1. BaAu₂O₄ (I4₁/a): WC atomic volume 15.1 A^3/atom [observed: volume = 15.14 Å³/atom (diffraction)]